TiTa2IrCo8 in Cm
functional: RPBE
calculated band gap: 0.00 eV

Ga4TeSe2S in R3m
functional: PET-OMat-S+D3(BJ) (machine-learned potential)
modulus of rigidity (Hill average): 18.66 GPa
Young's modulus (Voigt–Reuss–Hill average): 46.40 GPa
C11: 84.98 GPa
C12: 22.63 GPa
C13: 11.08 GPa
C33: 37.28 GPa

LiNbO3-type LiTaO3
functional: vdW-DF-cx
calculated minimum direct band gap: 3.688 eV
experiment: smallest direct gap = 4.9 eV (298 K)

Sr2SnTiO6 in Pmm2
functional: GGA-PBEsol
lattice constant a: 3.982 Å
cell length b: 7.919 Å
length of lattice vector c: 4.010 Å
theoretical density: 5.750 g/cm^3
⟨dNN⟩: 2.090 Å

Ba2SrCaTi4O12 in I4/mmm, biaxially strained by -1% in the (110) plane
functional: PET-OMat-S (machine-learned potential)
cell volume per atom: 12.4 A^3/atom

Cu4NF in P-43m
functional: PBE+U
calculated band gap: 0.18 eV

In3Ga3NAs5 in Pm, -1.6% uniaxial strain along [001]
functional: LDA
cell volume per atom: 22.3 A^3/atom

Ag3NiF6 in Fm-3m
functional: r²SCAN
net magnetization: 0.10 μB/atom

CdFeO2 in Pmmm
functional: GGA-PBEsol
remark: doubtful: it includes the strain energy of another functional's geometry
enthalpy of formation: -0.80 eV/atom

ZrSiS in P4/nmm, biaxially strained by +2.4% in the (001) plane
functional: GGA-PBEsol
cell volume per atom: 17.1 A^3/atom
experiment: unstrained ZrSiS (P4/nmm): volume = 16.86 Å³/atom (diffraction)

CoPdSi2 in P21
functional: MACE-MPA-0 (machine-learned potential)
remark: without LO-TO splitting
highest phonon wavenumber at q = 0 (without LO–TO splitting): 363 1/cm

InGa2AlO6 in R3, +1.5% [0001] uniaxial strain
functional: r²SCAN
calculated band gap: 3.34 eV

Pd8Ge3Si in P-6m2
functional: LAK
DOS within ~0.4 eV of EF: 0.401 states/eV per atom

AgIn in P4/mmm, biaxially strained by +2.4% in the (001) plane
functional: PET-OMat-S (machine-learned potential)
lowest ω_opt(Γ) (< 0 if imaginary): 69.72 1/cm

CoFePt2 in P4/mmm
functional: r²SCAN
remark: not the ground state
net magnetization: 0.00 μB/atom

Fe2PtPd in Pmmm
functional: r²SCAN
remark: doubtful: it includes the strain energy of another functional's geometry
enthalpy of formation: -0.23 eV/atom

rock salt PbSe in Fm-3m, biaxially strained by +1% in the (111) plane
functional: MACE-MPA-0 (machine-learned potential)
total energy per atom referenced to zero strain: 1.119 meV atom⁻¹
average in-plane stress (tensile positive): 0.591 GPa

TiO2(B) in C2/m, -1% [010] uniaxial strain
functional: r²SCAN
electron effective mass: 2.04 mₑ
experiment: unstrained TiO2 (anatase, I41/amd): electron mass = 1 m_e (smallest effective mass, slightly oxygen-deficient)

KBiSn2O6 in Amm2
functional: SevenNet-0+D3(BJ) (machine-learned potential)
cell volume per atom: 13.9 A^3/atom

Hf2ZrTiSe8 in I-42m
functional: SevenNet-0 (machine-learned potential)
enthalpy of formation: -1.11 eV/atom

Mo2SSe2Te in Pm, -2% uniaxial strain along [010]
functional: HSE06@PBE
calculated band gap: 1.12 eV

Co2Cu2InGa in P-6m2
functional: GGA-PBE
theoretical density: 8.795 g/cm^3
⟨dNN⟩: 2.451 Å
lattice constant a: 4.250 Å
length of lattice vector c: 5.183 Å
mean Co-site bond distance (CN = 14): 2.749 Å

NbTi2Si2Ge in P2/m, biaxially strained by +3% in the (001) plane
functional: GGA-PBEsol
DOS within ~0.2 eV of EF: 0.582 states/eV per atom
total energy per atom referenced to zero strain: 18.29 meV atom⁻¹
average in-plane stress (tensile positive): 6.573 GPa

CuPt-type InAlP2, +0.75% [11-20] uniaxial strain
functional: GGA-PBE
mean strain normal to the load axis: -0.193 %